Computed values

compound  symmetry  case  measured  method  remark  result
rhombohedral YNaAsBr  No. 160  at 8 GPa  -  DFT (LDA)  -  cell volume per atom 21.5 Å^3/atom
monoclinic ZrSi5C3Ge3  No. 6  at 16 GPa  -  DFT-PBE  -  density of states N(E) averaged over approximately EF ± 0.4 eV 0.242 states/eV per atom
rutile TiO2  P42/mnm  -1.5% biaxial strain in the (001) plane  unstrained TiO2 (P42/mnm): volume = 10.38 Å³/atom (diffraction)  PET-MAD-S 1.6 (machine-learned potential)  -  cell volume per atom 10.2 Å^3/atom
YSnSbTe4  -  two-dimensional structure, on the lattice of SnBiSbTe4  -  DFT-PBEsol  doubtful  ionization potential 5.85 eV
α-aluminum phosphate  -  at 5 GPa  AlPO4 (berlinite, P3121) at ambient pressure: a = 4.943, c = 10.948 Å, density = 2.64 g/cm³  DFT-PBE  -  length of lattice vector a 4.815 angstrom; length of lattice vector c 10.85 angstrom; theoretical density 2.787 g/cm^3; average nearest-neighbor distance 1.581 angstrom; distance from oxygen to the closest atom in its first coordination shell 1.546 angstrom; longest center-to-vertex distance in the O coordination polyhedron 1.548 angstrom
LiCoGaF6  P321  -  -  PBE+U  -  calculated E_CBM − E_VBM over the mesh k-points only (may exceed the true Eg, taken as 0 if below 0.1 eV) 3.64 eV
rhombohedral IrFe  No. 166  -1.5% biaxial strain in the (0001) plane  -  DFT-PBEsol  doubtful: the average over energy may be far from the value at the Fermi level itself, and can even change the other way  density of states N(E) averaged over approximately EF ± 0.4 eV 0.899 states/eV per atom
B20 cobalt monosilicide  No. 198  -  -  SevenNet-0 (machine-learned potential)  -  cell volume per atom 10.9 Å^3/atom
orthorhombic indium bismuthide  No. 59  -3% biaxial strain in the (001) plane  -  DFT-PBEsol  -  density of states at the Fermi level 0.458 states/eV per atom; half-trace of the in-plane stress tensor (compression negative) -0.855 GPa
trigonal Sn3PtS7Se  No. 156  -  -  rev-vdW-DF2  -  cell volume per atom 22.4 Å^3/atom
rutile-type magnesium fluoride  -  -  -  DFT-PBE  -  hole effective mass (harmonic mean over directions) 3.076 m0
AlN  P-6m2  -  AlN (F-43m): smallest direct gap = 5.93 eV (film, spectroscopic ellipsometry)  rVV10  -  calculated direct gap Eg,dir 2.057 eV
orthorhombic Ni5PtPd2  No. 65  -  -  EAM (force field)  -  Voigt–Reuss–Hill shear modulus 56.42 GPa; E_Hill 153.2 GPa
cubic silver oxide  No. 224  -  band gap = 1.2 eV (approximate value)  HSEsol  -  calculated band-gap energy 1.19 eV
cubic Zn2Y  No. 227  -  -  MACE-MPA-0 (machine-learned potential)  -  cell volume per atom 19.0 Å^3/atom
PtZr2Se6  -  two-dimensional structure  -  DFT-HSE06  -  ionization potential 5.63 eV
MgSn3O4  P4mm  -  -  rVV10  -  electron band mass 0.50 m0
GaNbC2  P63mc  -  -  MACE-MPA-0+D3(BJ) (machine-learned potential)  -  cell volume per atom 13.2 Å^3/atom
tetragonal Al5CuNi3Ru  No. 99  +1.2% shear strain between [100] and [001]  -  DFT (LDA)  -  density of states N(E) averaged over approximately EF ± 0.2 eV 0.326 states/eV per atom
rhombohedral Al3In2P2As3  No. 160  -  -  PBEsol+D3  -  ΔHf -0.35 eV per atom
PF4Cl  P4/nmm  -  -  DFT (LDA)  -  electron band mass 0.65 m0
orthorhombic SrSbBr  No. 43  -  -  AM05  -  ΔHf -1.01 eV per atom
Hg2TeS  R-3m  on the lattice of Pb2TeS  -  DFT-PBEsol  doubtful  Fermi-surface average of vF 5.369 10⁵ m/s
CoZnO2  R-3m  started as R-3m  -  DFT-PBEsol  -  ΔHf -0.94 eV per atom